Si2CGe (Pmn21) was studied in DFT-LDA, where its lattice constant a equals 3.363 Å, its lattice constant b equals 7.118 Å, its lattice constant c equals 4.838 Å, its density equals 4.037 g/cm³, its mean distance to the nearest neighbour equals 2.005 Å and its shortest distance between two atoms equals 1.899 Å.
Within r2SCAN meta-GGA, a (110) slab of CsCl-type SiCo (#221) (9.8 Å film) is found to have a computed band gap of 0.00 eV.
A sheet of ordered GaTe₀.₅Se₀.₅ (#164) (2 layers) was studied in PBE+D3(BJ), where its mean distance to the nearest neighbour equals 2.518 Å, its height between the outermost atoms equals 13.17 Å and its mean spacing of the layers equals 8.372 Å.
A (001) slab of Co (#225) (19.4 Å film) was studied in MACE-MPA-0 (machine-learned potential), where its surface energy equals 2.61 J/m². In experiments on Co (Fm-3m), the mean surface energy is 1.95 J/m² (solid at melting point).
Within rev-vdW-DF2, a sheet of CoBi2Se4 (R-3m) (1 layer) is found to have a mean distance to the nearest neighbour of 2.701 Å, a height between the outermost atoms of 9.886 Å and a lattice constant a of 3.935 Å.
A Ge atom occupying a Ga lattice site (GeGa) in BaCu₂Ga (#166) (12.5% Ge) was studied in r2SCAN meta-GGA, where its density of states within about 0.4 eV of the Fermi level equals 0.471 states/eV per atom.
An As atom occupying a Si lattice site (AsSi) in ordered Hf₀.₂₅Zr₀.₇₅SiS (#107) (12.5% As) was studied in r2SCAN meta-GGA, where its lattice constant a equals 5.040 Å, its lattice constant c equals 16.11 Å, its mean distance from the doped site to its 8 nearest neighbours equals 2.696 Å and its change in volume per atom equals 0.512 %.
Within GGA-PBEsol, neutral interstitial Ge (Geᵢ) in hexagonal-diamond Ge (#194) (48-atom cell, from the pure elements) is found to have a formation energy of 2.78 eV.
NbW₂Mo₂ (#107) was studied in WC, where its density of states within about 0.4 eV of the Fermi level equals 0.455 states/eV per atom.
Within PBE0, a Te atom occupying an I lattice site (TeI) in CsBa₂PI₂ (#187) (1 in 8) is found to have a computed widest gap near the Fermi level of 1.815 eV, a computed gap between filled and empty levels of 0.000 eV, a net spin moment of the cell of 1 μB and a largest spin moment on one atom of 0.231 μB.
RuCu₂ (#139) was studied in GGA-PBE, where its density of states within about 0.2 eV of the Fermi level equals 0.847 states/eV per atom.
A sheet of ordered In₀.₅Al₀.₅Se₀.₅Te₀.₅ was studied in revPBE+D3 (remark: doubtful), where its electron affinity equals 4.07 eV.
The (010) surface of Ti2N2O (Cc) (5.1 Å film) was studied in r2SCAN meta-GGA, where its electron affinity equals 4.15 eV.
A (0001) film of Mn3Ir (about 8 Å thick, with Al for the outermost Mn) was studied in WC, where its work function equals 4.70 eV.
A (100) slab of ZrGe (#62) (7.0 Å film) was studied in DFT-LDA, where its work function equals 3.07 eV.
GaAl3N4 (Cm) was studied in AM05, where its computed smallest direct gap equals 3.428 eV. In the lab, Al0.75Ga0.25N (alloy, wurtzite, P63mc) shows a band gap of 5.25 eV (film, 300 K, deep-UV photoluminescence).